crystal & symmetry & system & measured & theory & remark & result \\
\hline
NaCl-type GaTe & - & Se on the Te site, on 1 of 16 sublattice sites & - & PBEsol & - & substitution energy -0.23 eV \\
TiPd$_{2}$Sb & P4/mmm & Ge on the Sb site, on 1 of 8 sublattice sites & - & r2SCAN+SOC & - & density of states within about 0.4 eV of the Fermi level 0.694 states/eV per atom \\
TiAlN$_{2}$(11$\bar{2}$0) & R$\bar{3}$m & t$_{film}$ = 7.2 Å & - & PBEsol & - & work function 3.78 eV \\
CuMnRhSe$_{4}$ & Imma & As on the Se site (next to 1 Cu, 2 Mn and 1 Rh), on 1 of 16 sublattice sites & - & PBEsol & not the ground state & density of states within about 0.4 eV of the Fermi level 0.458 states/eV per atom; spin polarisation near the Fermi level -7.57 %; net spin moment of the cell 10.96 μB; largest spin moment on one atom 2.783 μB \\
Sc$_{3}$Rh$_{2}$ & P$\bar{3}$m1 & - & - & PET-OMat-S (machine-learned potential) & - & volume 19.8 Å³/atom \\
Mo4S7Se & P3m1 & neutral Mo vacancy (site 4 of 4), 36-atom cell, from the pure elements & - & LDA & doubtful: it includes the strain energy of another functional's geometry & formation energy 7.15 eV \\
ordered In$_{0.5}$Ga$_{0.5}$N & Pc & neutral vacancy on the Ga sublattice (site 1 of 2), 32-atom simulation cell & In0.5Ga0.5N (alloy, wurtzite, P63mc): band gap 1.75 eV (film, 295 K, optical absorption) & HISS & - & calculated widest gap near the Fermi level 0.990 eV; calculated gap between filled and empty levels 0.990 eV; net spin moment of the cell 3 μB; largest spin moment on one atom 0.706 μB \\
Fe$_{10}$CoNi & P$\bar{1}$ & - & - & TM & - & density of states within about 0.4 eV of the Fermi level 0.693 states/eV per atom; spin polarisation near the Fermi level -28.23 %; largest spin moment on one atom 2.619 μB \\
WOBr2I2 & C2/m & - & - & r2SCAN+rVV10 & - & density of states within about 0.4 eV of the Fermi level 0.216 states/eV per atom \\
TiRuRhZn(110) & F$\bar{4}$3m & t$_{film}$ = 4.3 Å & - & LDA & - & work function 4.59 eV \\
ordered Sn$_{0.5}$Ge$_{0.5}$ & P3m1 & neutral vacancy on the Ge sublattice (site 1 of 6), 36-atom simulation cell & - & r2SCAN & - & density of states within about 0.4 eV of the Fermi level 0.238 states/eV per atom \\
Hf$_{3}$Ti$_{3}$Ge$_{2}$Si & P$\bar{6}$2m & - & - & r2SCAN+SOC & - & volume 17.5 Å³/atom \\